Calculated properties

- GaS in R-3m: LDA calculated widest gap near the Fermi level 1.281 eV, calculated gap between filled and empty levels 1.281 eV; vs experiment: GaS (3-layer polytype, R-3m): band gap = 2.55 eV (film, room-temperature photoluminescence)
- Mg2Zn5Te7 in Imm2: HSEsol calculated widest gap near the Fermi level 2.334 eV, calculated gap between filled and empty levels 2.334 eV
- KZnB3O6 in P-1: HSE06 calculated widest gap near the Fermi level 6.264 eV, calculated gap between filled and empty levels 6.264 eV
- InAl3Te4 in P63mc: HSE06+D3(BJ) calculated widest gap near the Fermi level 1.135 eV, calculated gap between filled and empty levels 1.135 eV
- monoclinic FeNbO4 in P2/c, neutral Nb self-interstitial (Nb_i), 24-atom cell: HSE06 (remark: doubtful) calculated widest gap near the Fermi level 1.263 eV, calculated gap between filled and empty levels 1.263 eV, largest spin moment on one atom 3.715 μB; vs experiment: undoped FeNbO4 (monoclinic, P2/c): optical gap = 2.04 eV (powder, diffuse reflectance)
- CaWO4 in I41/amd, N-on-O substitution (N_O), 1 in 24: PBEsol calculated widest gap near the Fermi level 3.159 eV, calculated gap between filled and empty levels 0.382 eV
- wurtzite-stannite MgCu2SiS4, Lu-on-Mg substitution (Lu_Mg), 1 in 4: DD-PBE0 calculated widest gap near the Fermi level 2.293 eV, calculated gap between filled and empty levels 0.517 eV, net spin moment of the cell 0.993 μB, largest spin moment on one atom 0.251 μB; vs experiment: undoped MgCu2SiS4 (Pmn21): band gap = 3.2 eV (powder, UV/Vis/NIR diffuse reflectance)
- Ba2NH in R3m: HSE06 calculated widest gap near the Fermi level 2.348 eV, calculated gap between filled and empty levels 2.348 eV
- Al7PAs6 in Cm: HSE06 calculated widest gap near the Fermi level 2.111 eV, calculated gap between filled and empty levels 2.111 eV
- Bi2CuO4 in P4/ncc: N12 (remark: not the ground state; doubtful) calculated widest gap near the Fermi level 0.705 eV; vs experiment: band gap = 1.75 eV
- Ga2Al2P3As in Pm, neutral P vacancy (V_P) (site 3 of 3), 32-atom cell: HSE06 (remark: doubtful: the run may have ended in a false, metastable or unconverged electronic or spin state) calculated widest gap near the Fermi level 1.022 eV, net spin moment of the cell 0.000 μB, largest spin moment on one atom 0.000 μB
- stannite Cu2CdSiTe4 in I-42m, Se substituting for Cu, 1 in 8: HSE06 (remark: doubtful) calculated widest gap near the Fermi level 0.546 eV